Simulation summary

Rb2NiTe2 (Immm)
functional: DFT (PBE)
cell parameter a: 3.910 Å
lattice parameter b: 8.181 Å
cell length c: 10.91 Å
volumetric mass density: 4.613 g/cc
average nearest-neighbour interatomic distance: 3.014 Å
minimum first-shell distance around Rb: 3.691 Å

ZrSiO4 (No. 216)
functional: DFT (PBEsol)
cell parameter a: 8.244 Å
volumetric mass density: 2.173 g/cc
average nearest-neighbour interatomic distance: 1.680 Å
minimum first-shell distance around Zr: 1.942 Å
d_max from Zr to its first coordination shell: 1.942 Å
measured: ZrSiO4 (phase not stated): density = 4.56 g/cm³

Ru2B3 (No. 194), +0.5% (0001) biaxial strain
functional: DFT (PBEsol)
cell parameter a: 2.906 Å
cell length c: 12.72 Å
volumetric mass density: 8.373 g/cc
average nearest-neighbour interatomic distance: 2.048 Å
minimum first-shell distance around B: 1.853 Å
d_max from B to its first coordination shell: 2.184 Å
measured: unstrained Ru2B3 (hexagonal, P63/mmc): a = 2.905, c = 12.81 Å, density = 8.32 g/cm³ (theoretical density from lattice)

Fe2MoO6 (No. 136)
functional: PBE+U
cell parameter a: 4.678 Å
cell length c: 9.037 Å

NaMnO2 (P-1), -2.4% biaxial strain in the (001) plane
functional: DFT (PBEsol)
cell parameter a: 2.762 Å
lattice parameter b: 3.106 Å
cell length c: 5.590 Å
volumetric mass density: 4.403 g/cc
average nearest-neighbour interatomic distance: 2.001 Å
minimum first-shell distance around Na: 2.327 Å
measured: unstrained NaMnO2 (β, Pmmn): density = 4.2 g/cm³

KSnI2Br (No. 38)
functional: r2SCAN meta-GGA
cell parameter a: 5.975 Å
lattice parameter b: 12.56 Å
cell length c: 12.33 Å
volumetric mass density: 3.528 g/cc
average nearest-neighbour interatomic distance: 3.045 Å
minimum first-shell distance around Br: 2.801 Å

Ta2O5 (Cmmm), +4.5% uniaxial strain along [001]
functional: DFT (PBE)
cell parameter a: 3.854 Å
lattice parameter b: 13.13 Å
cell length c: 4.064 Å
volumetric mass density: 7.136 g/cc
average nearest-neighbour interatomic distance: 1.970 Å
minimum first-shell distance around Ta: 1.909 Å
measured: unstrained Ta2O5 (rhombic): density = 8.2 g/cm³

TaW2Mo2C5 (P3m1), at 6 GPa
functional: DFT (PBE)
cell parameter a: 2.923 Å
cell length c: 14.18 Å
volumetric mass density: 12.66 g/cc
average nearest-neighbour interatomic distance: 2.190 Å
minimum first-shell distance around C: 2.166 Å
d_max from C to its first coordination shell: 2.258 Å

Sr2HfSnO6 (No. 83)
functional: DFT (PBE)
cell parameter a: 5.762 Å
cell length c: 4.174 Å
volumetric mass density: 6.812 g/cc
average nearest-neighbour interatomic distance: 2.193 Å

Ba2CdB6O12 (No. 148)
functional: DFT (PBE)
cell parameter a: 7.232 Å
cell length c: 17.86 Å
volumetric mass density: 3.966 g/cc
average nearest-neighbour interatomic distance: 1.545 Å
minimum first-shell distance around Ba: 2.806 Å
d_max from Ba to its first coordination shell: 3.010 Å
measured: a = 7.143, c = 17.405 Å (X-ray diffraction)

ZrNb2N3 (No. 71), -2.4% (100) biaxial strain
functional: DFT (PBE)
cell parameter a: 3.211 Å
lattice parameter b: 4.363 Å
cell length c: 9.372 Å
volumetric mass density: 8.072 g/cc
average nearest-neighbour interatomic distance: 2.183 Å
minimum first-shell distance around N: 2.181 Å

Hf2ZrO6 (I4/mmm), at 8 GPa
functional: DFT (PBEsol)
cell parameter a: 3.537 Å
cell length c: 15.00 Å
volumetric mass density: 9.630 g/cc
average nearest-neighbour interatomic distance: 2.165 Å
mean distance d_avg of the 8 nearest atoms from the Zr site: 2.167 Å

LaAlO3 (Imma)
functional: DFT (PBE)
cell parameter a: 5.396 Å
lattice parameter b: 7.622 Å
cell length c: 5.419 Å
volumetric mass density: 6.374 g/cc
average nearest-neighbour interatomic distance: 2.030 Å
closest interatomic contact involving aluminum: 1.921 Å
measured: LaAlO3 (perovskite, R-3c): density = 6.532 g/cm³ (from unit-cell volume)

A-type Pr2O3 (No. 164), uniaxial strain ε = -3% along [1-100]
functional: DFT (PBE)
cell parameter a: 3.766 Å
cell length c: 6.067 Å
volumetric mass density: 7.178 g/cc
average nearest-neighbour interatomic distance: 2.341 Å
minimum first-shell distance around Pr: 2.296 Å
d_max from Pr to its first coordination shell: 2.725 Å
measured: unstrained Pr2O3 (P-3m1): a = 3.85, c = 6 Å (powder X-ray diffraction); unstrained Pr2O3 (hexagonal, P-3m1): density = 7.07 g/cm³

SnZnO2 (No. 11)
functional: PBE+D3(BJ)
cell parameter a: 4.810 Å
lattice parameter b: 3.436 Å
cell length c: 7.395 Å
volumetric mass density: 5.959 g/cc
average nearest-neighbour interatomic distance: 2.050 Å
∠(a, c) of the conventional cell: 99.80 deg

Si2CGe (No. 156), pressure: 8 GPa
functional: DFT-LDA
remark: doubtful
cell parameter a: 3.238 Å
cell length c: 11.99 Å
volumetric mass density: 4.294 g/cc
d_max from C to its first coordination shell: 1.947 Å
relative change in volume ΔV/V_0: -8.354 %